rev-vdW-DF2 predicts that B1 Cr1 Ti1 (P-62m) (constrained to the TiCrP lattice) has an average DOS within approximately ±0.2 eV of the Fermi level of 0.834 states/eV per atom, a spin polarization near the Fermi level of 27.74 % and a maximum spin magnetic moment on a single atom of 1.295 μ_B.
TPSS gives Nb1 Se4 Y1 (P-6m2) (constrained to the ScNbSe4 lattice) a calculated E_gap of 0.00 eV.
PBE gives Al2 Fe1 Ni2 Zn1 (Pm) (-1% strain applied along the [001] axis) a largest Al–ligand distance in the first coordination shell of 2.966 Å and an average transverse strain of 0.328 %.
PBE gives Mo3 S8 W1 (P-6m2) an effective mass of electrons of 0.59 m₀.
r2SCAN predicts that CoV2Se4 (C2/m) (+1% uniaxial strain along [100]) has a mean atomic volume of 16.9 Å3/atom.
SevenNet-0 (machine-learned potential) predicts that Bi2 O2 Se1 (I4/mmm) has a mean atomic volume of 19.1 Å3/atom. In experiments on it, the volume is 18.49 Å³/atom (diffraction).
r2SCAN predicts that Mo3 Re1 S4 Te4 (Pm) (ε_biax = +2.4% in the (001) plane) has a calculated E_gap of 0.00 eV.
PBEsol gives purple plague (AuAl2) (-1.5% strain applied along the [001] axis) a frequency of the lowest Γ-point optical mode (negative values denote imaginary frequencies) of 228.7 cm-1.
PBE gives Ge1 Hf1 La2 O7 (Cm) (at a pressure of 5 GPa) a mean atomic volume of 13.2 Å3/atom.
MEAM (force field) predicts that Co1 Fe2 Mn1 (Immm) has a bulk modulus B of 182 GPa.
r2SCAN predicts that F6 Li1 Mg2 Na1 (Amm2) (at a pressure of 5 GPa) has a mean atomic volume of 9.6 Å3/atom.
PBEsol gives B1 Co1 Ni1 (Ima2) (ε_biax = +0.8% in the (001) plane) a mean atomic volume of 8.5 Å3/atom.
PBEsol+D3 gives In2GaP3 (I-4m2) a frequency of the lowest Γ-point optical mode (negative values denote imaginary frequencies) of 59.48 cm-1.
PBE predicts that Si clathrate VIII (remark: without LO-TO splitting) has an ω_max(Γ) of 512 cm-1. As measured, Si (diamond cubic, Fd-3m) has a highest zone-centre phonon of 520 cm⁻¹ (single crystal, micro-Raman).
r2SCAN predicts that Hf1 O4 Si1 (I41md) has a mean atomic volume of 10.1 Å3/atom. In the lab, Hf1 O4 Si1 (I41/amd) shows a volume of 10.73 Å³/atom (diffraction).
PET-MAD-S 1.6 (machine-learned potential) predicts that As1 Ga1 Lu1 P1 (Pmm2) has a mean atomic volume of 25.6 Å3/atom.
PBEsol gives Ge1 Mo1 S8 Y2 (I-4m2) ((001) in-plane biaxial strain of -3%, no out-of-plane cell relaxation) an E_strained − E_unstrained of 18.77 meV per atom and a mean biaxial stress (tension positive) of -4.476 GPa.
revPBE gives BaSrZr2O6 (P4/mmm) (remark: doubtful: it includes the strain energy of another functional's geometry) a heat of formation of -3.11 eV/atom.
SevenNet-l3i5 (machine-learned potential) gives Al1 Cd1 Cl1 S2 (P2/m) (at a pressure of 1.5 GPa) a mean atomic volume of 22.8 Å3/atom.
PBE gives Cd3 Mg1 O6 Zn2 (P3m1) (ordered, space group P3m1, 0% unlike pairs) a ρ of 5.570 g cm⁻³, a mean NN distance of 2.062 Å, a length of lattice vector a of 3.447 Å and a lattice parameter c of 34.08 Å.
PBEsol gives Co1 Se1 (P63/mmc) (-3.6% strain applied along the [0001] axis) (remark: without LO-TO splitting) an ω_max(Γ) of 301 cm-1.
PBE+D3(BJ) predicts that Al1 Ga3 P4 (Pmm2) (-2% strain applied along the [001] axis) has a mean atomic volume of 20.4 Å3/atom.
PBE gives rock-salt AgCl ([110]–[001] shear strain: +3.38%) an E_strained − E_unstrained of 0.497 meV per atom and a shearing stress of 0.212 GPa.
PBE+D3(BJ) predicts that Bi1 Sb1 Se3 (R3m) (-1.5% strain applied along the [11-20] axis) has a length of lattice vector a of 4.082 Å, a lattice parameter c of 28.39 Å, a ρ of 6.969 g cm⁻³, a mean NN distance of 2.857 Å, a shortest bond length from Se to its first coordination sphere of 2.800 Å and a largest Se–ligand distance in the first coordination shell of 3.056 Å.